DFT results

* hexagonal germanium dioxide: PBEsol average volume per atom 14 Å3/atom; vs lab value: volume 13.53 Å³/atom (diffraction)